According to DFT (PBEsol), Ta (space group Im-3m) (at 1.5 gigapascals) has a mean atomic volume of 17.5 A^3/atom. Experiment gives Ta (Im-3m) at ambient pressure a volume of 18.01 Å³/atom (diffraction).
According to AM05, body-centered cubic Rb (at 6 gigapascals) has a DOS within ~0.2 eV of EF of 0.928 states/eV per atom, a mean carrier speed at the Fermi energy of 5.560 10⁵ m/s, a directionally averaged bare plasma frequency of 4.161 eV and a direction-averaged ρλ of 16.62 10⁻¹⁶ Ω m². In the lab, Rb (Im-3m) at ambient pressure shows a plasma energy of 3.65 eV (from optical plasma edge, core polarisation neglected).
At the DFT (PBEsol) level, vacancy-ordered double perovskite Cs₂TeI₆ (ε_biax = +2.4% in the (001) plane) shows an elastic strain energy of 2.033 meV atom⁻¹ and a ⟨σ∥⟩ (tension positive) of 0.296 GPa.
At the DFT (PBEsol) level, MgZnSe₂ (space group P6₃mc) (remark: without LO-TO splitting) shows an ω_max(Γ) of 328 cm-1.
According to DFT (PBEsol), Zn3In2 (space group R-3m) has a bulk modulus B of 51 GPa.
According to DFT (PBEsol), InSb-I has a unit-cell edge length a of 6.522 Å, a D_calc of 5.665 g/cm^3, an average nearest-neighbour interatomic distance of 2.824 Å, a shortest Sb nearest-neighbour distance of 2.824 Å and a maximum distance from Sb to its first-shell neighbors of 2.824 Å. In the lab, it shows a = 6.479 Å (sphalerite, 298 K) and a density of 5.789 g/cm³ (cubic, single crystal, 298 K).
At the PET-OMat-S (machine-learned potential) level, ThCr2Si2-type BaPd₂As₂ shows a mean atomic volume of 21.6 A^3/atom.
At the DFT (PBE) level, Hf₂TiN₃ (space group P-3m1) shows a DOS within ~0.2 eV of EF of 0.332 states/eV per atom.
At the rev-vdW-DF2 level, cubic Li₂S (ε_biax = +3% in the (110) plane) shows an elastic strain energy of 7.698 meV atom⁻¹ and a ⟨σ∥⟩ (tension positive) of 2.610 GPa.
At the DFT (PBEsol) level, TiNb₂C₃ (space group P-3m1) shows a D_calc of 7.003 g/cm^3, an average nearest-neighbour interatomic distance of 2.194 Å, a unit-cell edge length a of 3.115 Å, a cell parameter along the c axis of 7.609 Å and a mean distance between the titanium site and the 6 closest atoms of 2.176 Å.
According to HSE06@PBE, zinc-blende ZnS (space group F-43m) (+1.5% uniaxial strain along [111]) has a calculated minimum direct band gap of 3.330 eV. In experiments on unstrained ZnS (zinc blende, F-43m), the band gap is 3.68 eV (direct, bulk).
At the PET-OMat-S (machine-learned potential) level, CoPtCuAl₃ (space group P4mm) shows a ΔEf of -0.58 eV/atom.
According to PET-OMAD-S (machine-learned potential), rock-salt CdTe (space group Fm-3m) has a mean atomic volume of 26.9 A^3/atom. Experimentally, CdTe (F-43m) has a volume of 34.01 Å³/atom (diffraction).
At the HSE06@PBE level, K2S (space group Fm-3m) shows a calculated energy gap of 3.36 eV.
According to DFT-LDA, Ti2HfC3 (space group I4/mmm) has a ΔEf of -0.91 eV/atom.
At the GW (G0W0 from PBE) level, antifluorite Li₂Se (+1% strain applied along the [111] axis) shows a calculated energy gap of 4.39 eV.
According to PET-OMAD-S (machine-learned potential), WMoSi₄ (space group P4/mmm) has an elastic modulus C44 of 163.7 GPa, a νH of 0.188, a polycrystalline longitudinal sound velocity of 7.231 km/s, a polycrystalline transverse sound velocity of 4.482 km/s and an elastic Debye temperature θD of 620.6 K.
At the MACE-MPA-0 (machine-learned potential) level, Ta₂VNbC₂ (space group P3m1) (remark: without LO-TO splitting) shows an ω_max(Γ) of 586 cm-1.
At the r2SCAN meta-GGA level, Pt₇Cu (space group Fm-3m) shows a DOS within ~0.2 eV of EF of 1.159 states/eV per atom.
At the DFT (PBEsol) level, α-BeSO₄ (ε_biax = -2% in the (001) plane) shows a bulk modulus B of 35 GPa.
According to PBE+SOC, HfRuPtSi₂ (space group I-4m2) (remark: doubtful: it includes the strain energy of another functional's geometry) has a ΔEf of -0.76 eV/atom.
According to DFT (PBEsol), Al₃PAs₂ (space group I-4m2) has a static dielectric constant ε0 of 11.2.
At the DFT (PBEsol) level, HfTaC2 (space group P4/nmm) (2 + 2 superlattice) shows an electron-phonon resistivity at 300 K of 22.8 micro-ohm cm.
According to r2SCAN+rVV10, BN (space group F-43m) (remark: doubtful: it includes the strain energy of another functional's geometry) has a ΔEf of -1.43 eV/atom. Experiment gives it a formation enthalpy of -266.9 kJ/mol (powder, 298.15 K, fluorine bomb calorimetry).